In the lab, ZrCo3B2 (P6/mmm) shows a = 4.863, c = 3.043 Å (diffraction). Calculations on ZrCo3B2 (P6/mmm) with DFT (r2SCAN) yield a lattice constant a of 4.824 Å and a lattice constant c of 3.021 Å.
Calculations on La substituting for Ba in Ba4Ca5 (I4/mmm) (1 in 12) with DFT (r2SCAN) yield a lattice constant a of 12.23 Å, a lattice constant c of 6.216 Å, a mean distance from the doped site to its 12 nearest neighbours of 4.164 Å and a change in volume per atom of -2.579 %.
Calculations on Sb on the Pd site in beta-CuPd (1 out of 16) with DFT (r2SCAN) yield a lattice constant a of 2.992 Å, a mean distance from the doped site to its 8 nearest neighbours of 2.657 Å and a change in volume per atom of 1.194 %.
Calculations on Y2Ba2Ge2O (No. 139) with DFT (r2SCAN) yield a lattice constant a of 4.701 Å, a lattice constant c of 17.49 Å, a density of 5.274 g/cm³, a mean distance to the nearest neighbour of 2.763 Å and a shortest distance between two atoms of 2.351 Å.
With DFT (r2SCAN), we obtain for cobalt aluminum silicide (Co2Al3Si) (No. 227) a lattice constant a of 10.62 Å.
Calculations on a slab cut parallel to the (11-20) plane of Sr2AsI (thickness ≈ 9 Å, indices referred to the ordered cell) with DFT-PBEsol yield a lattice constant a of 7.885 Å, a lattice constant b of 8.155 Å, a mean distance to the nearest neighbour of 3.058 Å and a height between the outermost atoms of 6.797 Å.
Calculations on intermetallic Ta3Al (No. 63) with DFT (r2SCAN) yield a lattice constant a of 6.214 Å, a lattice constant b of 9.560 Å, a lattice constant c of 4.669 Å, a density of 13.65 g/cm³, a mean distance to the nearest neighbour of 2.782 Å and a shortest distance between two atoms of 2.770 Å.
With DFT (r2SCAN), we obtain for Te on the Se site in HgAg2SiS2Se2 (No. 5) (1 out of 8) a lattice constant a of 13.02 Å, a lattice constant b of 5.717 Å, a lattice constant c of 5.751 Å, a mean distance from the doped site to its nearest neighbour of 2.525 Å and a change in volume per atom of 1.151 %.
With DFT (r2SCAN), we obtain for intermetallic CoNi2Cu2Al5 (No. 99) a lattice constant a of 2.884 Å and a lattice constant c of 14.60 Å.
Calculations on Ga3In5P6Sb2 (No. 42) with DFT-PBEsol yield a lattice constant a of 8.275 Å, a lattice constant b of 16.65 Å and a lattice constant c of 11.77 Å.
With DFT (r2SCAN), we obtain for Bi substituting for Zn in Sr2ZnS3 (Pnma) (1 in 8) a lattice constant a of 8.485 Å, a lattice constant b of 4.128 Å, a lattice constant c of 16.64 Å, a mean distance from the doped site to its 4 nearest neighbours of 2.734 Å and a change in volume per atom of 2.671 %.
With DFT (r2SCAN), we obtain for W on the Zr site in yttrium zirconium oxide (Y3ZrO) (No. 166) (1 out of 7) a lattice constant a of 6.817 Å, a lattice constant c of 8.347 Å, a mean distance from the doped site to its 12 nearest neighbours of 3.339 Å and a change in volume per atom of -1.429 %.
Calculations on SrSiAs2O8 (No. 12) with DFT (r2SCAN) yield a lattice constant a of 7.902 Å, a lattice constant b of 5.207 Å, a lattice constant c of 7.329 Å, a density of 4.344 g/cm³, a mean distance to the nearest neighbour of 1.759 Å and a β of the conventional cell of 93.94 °.
Calculations on mercury antimonide (HgSb2) (No. 164) with DFT (r2SCAN) yield a lattice constant a of 4.260 Å and a lattice constant c of 5.699 Å.
Calculations on Ti on the Y site in orthorhombic perovskite GaYO3 (1 out of 8) with hybrid DFT (HSE06) yield a lattice constant a of 5.498 Å, a lattice constant b of 7.529 Å, a lattice constant c of 5.217 Å, a mean distance from the doped site to its 8 nearest neighbours of 2.319 Å and a change in volume per atom of -1.299 %.
With DFT (r2SCAN), we obtain for S on the P site (site 1 of 3) in In3P2As (No. 1) (1 out of 12) a lattice constant a of 5.995 Å, a lattice constant b of 7.336 Å, a lattice constant c of 8.475 Å, a mean distance from the doped site to its 4 nearest neighbours of 2.663 Å and a change in volume per atom of 1.077 %.